Computed values

At the HSEsol level, the (0 1 0) surface plane of Ag3 Br1 I2 (space group Imm2) (thickness t = 20.2 Å) shows a theoretical direct band gap of 2.486 eV.
At the HSE06 level, the (0 0 1) surface plane of ordered Hf$_{0.5}$Ti$_{0.5}$S$_{2}$ (space group P2$_{1}$) (thickness t = 12.2 Å) shows a theoretical direct band gap of 1.554 eV.
According to HSE06+D3(BJ), a two-dimensional structure of As1 P1 (space group P2$_{1}$/m) (number of layers: 3) has a theoretical direct band gap of 1.276 eV. When bulk As1 P1 (alloy, Cmce) is measured, the band gap is 0.23 eV (FTIR absorption).
According to HSE06, delafossite AgAlO$_{2}$ (space group R$\bar{3}$m) has a theoretical direct band gap of 4.196 eV.
At the HSE06 level, the (0 1 0) surface plane of Mg1 Te4 Y2 (space group C2/m) (thickness t = 8.5 Å) shows a theoretical direct band gap of 2.533 eV.
At the HSE12+SOC level, the (1 0 0) surface plane of ordered ZnSe$_{0.4}$Te$_{0.6}$ (space group Imm2) (thickness t = 8.3 Å) shows a theoretical direct band gap of 2.876 eV.
At the r²SCAN level, the (10$\bar{1}$0) surface plane of Bi1 Cs2 I6 In1 (space group R$\bar{3}$) (thickness t = 7.7 Å) shows a theoretical direct band gap of 1.768 eV.
At the PBEsol level, the (0 1 0) surface plane of F1 K1 Se2 Zr1 (space group P2$_{1}$/m) (thickness t = 3.8 Å) shows a theoretical direct band gap of 1.958 eV.